1. NaLiHfMoO6 [R3]: DFT-LDA computed band gap 2.23 eV
2. zinc-blende BP [F-43m]: GW (G0W0 from PBEsol) computed band gap 1.87 eV; vs observed: band gap = 2.1 eV
3. c-BN, uniaxial [110] strain of -1.2%: hybrid DFT (HSE06) computed band gap 5.81 eV; vs observed: unstrained BN (zincblende, F-43m): band gap = 6.4 eV (300 K, indirect)
4. ZrPCl [P3m1], +1.2% biaxial strain parallel to (0001): hybrid DFT (HSE06) computed band gap 2.50 eV
5. KBiO2 [R-3m]: HSE06@PBE computed band gap 1.88 eV
6. W2SSe3 [P3m1], -1.5% uniaxial strain along [1-100]: PBE+D3(BJ) computed band gap 0.82 eV
7. TaNb4P5 [P-6m2], -2% biaxial strain parallel to (0001): DFT (r2SCAN) computed band gap 0.00 eV
8. AuNi2 [I4/mmm], AFM, alternating (110) planes: DFT (PBEsol) computed band gap 0.00 eV
9. MgTiSe3 [Cm]: hybrid DFT (HSE06) computed band gap 0.48 eV
10. zinc-blende HgS: PBE0 computed band gap 0.55 eV; vs observed: HgS (F-43m): optical gap = 0.54 eV (film, absorption edge from transmission and reflection)
11. Ga4PAs3 [R3m], uniaxial [0001] strain of -1.5%: DFT (PBEsol) computed band gap 0.41 eV; vs observed: Ga4PAs3 (alloy, F-43m): band gap = 1.72 eV (film, photoluminescence)
12. Cs3BrI2 [P4/mmm], +1.5% biaxial strain parallel to (001): hybrid DFT (HSE06) computed band gap 4.97 eV